P2O5 in Fdd2 / MACE-MPA-0 (machine-learned potential) / cell volume per atom 14 A^3/atom; vs expt.: volume = 12.45 Å³/atom (diffraction)
HfRu₂N₃ in P3̄m1 / GGA-PBEsol / cell volume per atom 10 A^3/atom
In₂AlP₃ in I4̄m2 / GGA-PBE / cell volume per atom 24 A^3/atom
InGaO₃ in P6₃/mmc, biaxially strained by +1.6% in the (0001) plane / LDA / cell volume per atom 11 A^3/atom; vs expt.: unstrained InGaO3 (P63/mmc): volume = 11.42 Å³/atom (diffraction)